rSCAN predicts that CuScSi (No. 194) (under biaxial strain of -0.8% in the (0001) plane) has a volume of 15.8 Å³ per atom. r²SCAN+SOC predicts that Ti2In2N (R-3m) has a volume of 16.4 Å³ per atom. PBEsol predicts that NaMoCl6 (R-3) (+2% uniaxial strain along [0001]) has a volume of 25.0 Å³ per atom. HSE06 predicts that AgLaCs2I6 (No. 164) has a volume of 47.1 Å³ per atom. r²SCAN gives InRuMg2 (No. 44) a volume of 17.5 Å³ per atom. PET-MAD-S 1.6 (machine-learned potential) gives Pt2Sr3BaI2 (No. 6) a volume of 33.5 Å³ per atom. HSE06 predicts that V2ZrSrO8 (No. 164) has a volume of 15.7 Å³ per atom. HSE06 predicts that SnMg4S4Te (No. 160) has a volume of 20.4 Å³ per atom. r²SCAN+rVV10 predicts that VHfS2Se2 (No. 12) has a volume of 21.4 Å³ per atom. PBEsol gives SnBaF6 (No. 67) a volume of 14.7 Å³ per atom. PBEsol predicts that Ga2In2PAs3 (No. 156) (at 6 GPa) has a volume of 22.8 Å³ per atom. PBEsol gives YCuSe2 (R-3m) a volume of 28.2 Å³ per atom. LDA predicts that TaZr3N (No. 221) has a volume of 17.2 Å³ per atom. HSE06 gives AlGeP (No. 156) a volume of 21.4 Å³ per atom. BEEF-vdW gives Cs2GeCl5I (No. 107) (under biaxial strain of -0.75% in the (110) plane) a volume of 35.8 Å³ per atom. LAK predicts that InZnY2 (No. 123) has a volume of 25.7 Å³ per atom. PBEsol gives CuZr3Hf2 (No. 123) a volume of 20.2 Å³ per atom. r²SCAN predicts that Sc2CaSrP2O2 (No. 6) has a volume of 22.6 Å³ per atom. r²SCAN+D3(BJ)-ATM gives AlGaIn2Sb4 (No. 38) a volume of 31.6 Å³ per atom. r²SCAN gives Al8P4As3Sb (No. 156) a volume of 22.4 Å³ per atom. WC gives Zn4MgSeTe4 (No. 160) (at 4 GPa) a volume of 26.0 Å³ per atom. PET-MAD-S 1.6 (machine-learned potential) predicts that AlGa2B3N2As4 (No. 8) has a volume of 14.5 Å³ per atom. PBEsol predicts that Ge5Si7 (P3m1) has a volume of 21.1 Å³ per atom. Experimentally, MgAg2Zn (Fm-3m) has a volume of 16.78 Å³/atom (diffraction). TM gives MgAg2Zn (P4/mmm) a volume of 16.2 Å³ per atom. LDA gives Al2BNP2 (No. 8) a volume of 13.5 Å³ per atom. r²SCAN+rVV10 predicts that Cu2Ga2Sn (P-3m1) has a volume of 17.1 Å³ per atom. EAM (force field) gives AlPtTi (No. 194) a volume of 16.5 Å³ per atom. PET-OMat-S (machine-learned potential) predicts that Hf3Al5B (R32) has a volume of 16.5 Å³ per atom. rVV10 gives Y4TeSe3At4 (No. 8) a volume of 36.3 Å³ per atom. PBEsol gives half-Heusler IrZrAs (No. 216) a volume of 18.8 Å³ per atom. r²SCAN+rVV10 gives YLaO3 (No. 11) a volume of 18.5 Å³ per atom. r²SCAN predicts that BAl3Sb4 (No. 160) has a volume of 26.7 Å³ per atom.